Computed values

* KCd$_{2}$F$_{5}$ [No. 71], F-site Br (Br$_{F}$) (3-fold site), 1 in 20: DFT-PBEsol substitution energy 2.59 eV
* CaRh$_{3}$Sn$_{2}$ [No. 183], neutral Rh vacancy (V$_{Rh}$), 36-atom cell, from the pure elements: DFT-PBEsol formation energy 1.11 eV
* Mn$_{2}$Zr$_{2}$CGe$_{2}$ [No. 139], (100) surface, 9.5 Å film: DFT (LDA) density of states within about 0.2 eV of the Fermi level 0.875 states/eV per atom, spin polarisation near the Fermi level -9.39 %, largest spin moment on one atom 3.536 μB
* Sc$_{2}$AgSi$_{2}$ [No. 127], Sc-site Er (Er$_{Sc}$), 1 in 12: PET-OMat-S (machine-learned potential) substitution energy 0.06 eV
* molybdenum diarsenide [No. 4]: DFT (r2SCAN) volume 17.1 Å³/atom [experiment: MoAs2 (C2): volume = 16.77 Å³/atom (diffraction)]
* dimanganese arsenide, (110) surface slab, about 8 Å thick, with Cu for the outermost Mn: optPBE-vdW density of states within about 0.2 eV of the Fermi level 0.714 states/eV per atom, spin polarisation near the Fermi level 25.72 %, largest spin moment on one atom 2.600 μB
* SrAg$_{2}$Al$_{2}$ [No. 139]: DFT-PBEsol bulk modulus 65 GPa
* In$_{2}$AlAs$_{2}$Sb [No. 119], (100) surface, 4.3 Å film: DFT (r2SCAN) surface energy 0.48 J/m2
* Ta2WC3 [I4/mmm]: PET-OMAD-S (machine-learned potential) volume 10.7 Å³/atom
* Si$_{4}$C$_{3}$Ge [No. 31], (100) surface, 8.0 Å film: PET-OMat-S (machine-learned potential) surface energy 1.40 J/m2
* Zn$_{7}$Se$_{6}$Te [No. 44]: DFT-PBEsol lattice constant a 4.032 Å, lattice constant b 28.21 Å, lattice constant c 5.684 Å
* Ti$_{4}$C$_{2}$SbP [No. 187], Sb-site Pb (Pb$_{Sb}$), 1 in 4: vdW-DF3-opt1 density of states within about 0.4 eV of the Fermi level 0.479 states/eV per atom
* Zr$_{2}$RuRh [No. 38]: DFT (r2SCAN) mean distance from Ru to its 11 nearest neighbours 2.928 Å
* MgZn7S5Te3 [Cm], Al substituting for Zn (site 4 of 7), 1 in 14: PET-MAD-S 1.6 (machine-learned potential) substitution energy 0.19 eV
* SrSbO$_{2}$Cl [No. 11], (010) surface, 8.3 Å film: r²SCAN+rVV10 ionization potential 5.60 eV
* CuBiO$_{2}$ [No. 12], (010) surface, 9.0 Å film: vdW-DF2 ionization potential 4.81 eV
* Pd$_{4}$Ge [No. 65], neutral Pd vacancy (V$_{Pd}$) (next to 2 Ge and 9 Pd), 30-atom cell: HSEsol density of states within about 0.4 eV of the Fermi level 0.312 states/eV per atom
* PtNiSi2 [P21/m]: DFT-PBEsol volume 13.4 Å³/atom
* ScPd$_{2}$Sn, (10$\bar{1}$0) surface slab, about 12 Å thick (on the ordered crystal's own axes): v2-sregTM work function 3.87 eV
* FeRu3Co2Ni2 [Fmm2]: DFT (r2SCAN) calculated band gap 0.00 eV
* Mg2GaIn3O8 [R3m]: DFT-PBEsol hole mass (harmonic mean over directions) 1.350 m_e, median energy of the optical transitions 8.034 eV
* VFeGa, (110) film, about 10 Å thick, with In for the outermost Ga: DFT (r2SCAN) (remark: doubtful) magnetic moment 0.05 μB/atom
* MgZrN$_{2}$ [No. 141]: mTASK calculated smallest direct gap 1.455 eV
* Au$_{2}$Al [No. 62]: SOGGA (remark: doubtful: it includes the strain energy of another functional's geometry) formation energy -0.36 eV/atom [experiment: Au2Al (γ): formation enthalpy = -104.7 kJ/mol]